DFT results

GGA-PBE predicts that cubic nickel disilicide (space group Fm-3m) (under uniaxial strain of -2% in the [110] direction) has a theoretical band gap of 0.00 eV.
HSE06@PBE gives cubic trigermanium tetranitride (space group I-43d) (at 15 GPa) a theoretical smallest valence-to-conduction band gap at the same k-point of 4.164 eV.
r²SCAN gives monoclinic PbHf2SiO8 (space group Pm) (with the lattice vectors of TiHf2SiO8) a ⟨d_NN⟩ of 1.918 Å and an average nearest-neighbor distance at the 6-coordinate Pb site of 2.101 Å.
mBJ predicts that rhombohedral ScGaO3 (space group R3c) has a directionally averaged hole effective mass (harmonic mean) of 2.371 m₀.
vdW-DF predicts that rhombohedral CaZr4O8 (space group R-3m) (with the lattice vectors of CaTi4O8) has a density of electronic states g(E) within roughly 0.4 eV on either side of the Fermi level of 0.268 states/eV per atom.
GGA-PBE predicts that AlN (space group F-43m) (+0.75% uniaxial strain along [111]) (remark: without LO-TO splitting) has a highest optical phonon frequency at Γ of 640 cm-1. Experiment gives AlN (F-43m) a highest zone-centre phonon of 646 cm⁻¹ (film, infrared spectroscopic ellipsometry).
GGA-PBE predicts that monoclinic Sc2GaAlO6 (space group Cm) has a mean atomic volume of 11.4 Å³/atom.
r2SCAN+rVV10 predicts that cubic ordered Si0.5Sn0.5 (space group F-43m) has a mean atomic volume of 27.1 Å³/atom.
rVV10 predicts that trigonal NbSn2S6 (space group P-3m1) has a volumetric mass density of 4.315 g/cm³, a ⟨d_NN⟩ of 2.580 Å, a unit-cell parameter a of 3.636 Å, a lattice parameter c of 17.57 Å and an average nearest-neighbor distance at the 6-coordinate Nb site of 2.551 Å.
GGA-PBEsol predicts that monoclinic Al6As5Sb (space group Cm) has a volumetric mass density of 3.811 g/cm³, a ⟨d_NN⟩ of 2.473 Å, a unit-cell parameter a of 21.11 Å, a unit-cell parameter b of 4.068 Å, a lattice parameter c of 6.679 Å and a β (conventional cell) of 90.01 °.
LDA predicts that trigonal Na2H (space group P-3m1) has a lowest optical phonon frequency at Γ (imaginary shown as negative) of 91.38 cm-1.
GGA-PBEsol gives tetragonal YbTiWO6 (space group P4mm) a mean atomic volume of 12.5 Å³/atom.
GGA-PBE gives beta-disodium disulfide (space group P6_3/mmc) a theoretical smallest valence-to-conduction band gap at the same k-point of 1.251 eV.
PET-OMAD-S (machine-learned potential) gives C11b tungsten silicide (under uniaxial strain of +1.2% in the [110] direction) (remark: without LO-TO splitting) a highest optical phonon frequency at Γ of 426 cm-1. As measured, WSi2 (I4/mmm) has a highest zone-centre phonon of 450 cm⁻¹ (film, Raman scattering).
rev-vdW-DF2 predicts that orthorhombic stannous selenide (space group Pnma) (under uniaxial strain of +0.5% in the [100] direction) has a longest Se bond length in the first coordination shell of 2.838 Å and an average strain perpendicular to the loading direction of -0.078 %.
MACE-MPA-0+D3(BJ) (machine-learned potential) gives tetragonal YLuAl2O6 (space group I-42m) a lowest optical phonon frequency at Γ (imaginary shown as negative) of -192.9 cm-1.
GGA-PBE gives tetragonal CoNiAl (space group I4mm) (under uniaxial strain of +1.5% in the [110] direction) an average strain perpendicular to the loading direction of -0.468 %.
MACE-MPA-0 (machine-learned potential) predicts that monoclinic SnSSe (space group Pc) has an energy relative to the I212121 ordering of -0.478 meV/atom.
PET-OMAD-S (machine-learned potential) predicts that trigonal Au3CdPb (space group P3m1) has a lowest optical phonon frequency at Γ (imaginary shown as negative) of 44.69 cm-1.
GGA-PBE gives tetragonal LuCr4Al8 (space group I4/mmm) a net magnetization of 0.00 Bohr magnetons per atom.
AM05 gives tetragonal germanium(IV) oxide (+0.5% (001) biaxial strain) a mean atomic volume of 9.8 Å³/atom. In the lab, unstrained GeO2 (P42/mnm) shows a volume of 9.26 Å³/atom (diffraction).
SCAN gives trigonal InSc3Al2N6 (space group P3m1) a directionally averaged hole effective mass (harmonic mean) of 0.642 m₀.
PW91 gives a free-standing 2D crystal of dibismuth tritelluride (remark: without LO-TO splitting) a highest optical phonon frequency at Γ of 144 cm-1.
PBE+U gives monoclinic Cu3CoF6 (space group P2_1/c) a unit-cell parameter a of 5.364 Å, a unit-cell parameter b of 5.089 Å, a lattice parameter c of 10.44 Å and a β (conventional cell) of 117.2 °.
LDA gives trigonal ordered Sn0.5Ge0.5Se2 (space group P-3m1) (remark: doubtful: it relaxed to a cell whose proportions differ from the given one's by over 8%) a Hill shear modulus of 15.63 GPa, a modulus of elasticity (Hill average) of 42.46 GPa, an elastic stiffness constant C11 of 110.1 GPa, an elastic stiffness constant C12 of 43.50 GPa, an elastic stiffness constant C13 of 46.13 GPa and an elastic stiffness constant C33 of 41.41 GPa.
GFN1-xTB (tight binding) gives zinc-blende gallium monophosphide (space group F-43m) a mean atomic volume of 22.5 Å³/atom. In experiments on it, the volume is 20.24 Å³/atom (diffraction).
GGA-PBEsol gives rhombohedral SbAlP2 (space group R3m) (remark: doubtful) a density of electronic states g(E) within roughly 0.2 eV on either side of the Fermi level of 0.103 states/eV per atom.
GGA-PBEsol gives SnAsGe2 (space group Pmm2) (at 8 GPa) (remark: doubtful) a density of electronic states g(E) within roughly 0.2 eV on either side of the Fermi level of 0.362 states/eV per atom.
PBE+U gives rhombohedral LiCr2Ga3O8 (space group R3m) a mean atomic volume of 10.7 Å³/atom.
MACE-MPA-0+D3(BJ) (machine-learned potential) predicts that tetragonal Sr2ZrHfO6 (space group P4/mcc) has an E_form of -3.56 eV per atom.
PBEsol+D3(BJ) gives a free-standing 2D crystal of Ga4TeSeS2 (remark: doubtful) an ionization energy of 5.31 eV.
GGA-PBEsol predicts that rhombohedral Ga3AlPAs3 (space group R3m) (-1% (0001) biaxial strain) has a theoretical smallest valence-to-conduction band gap at the same k-point of 0.995 eV.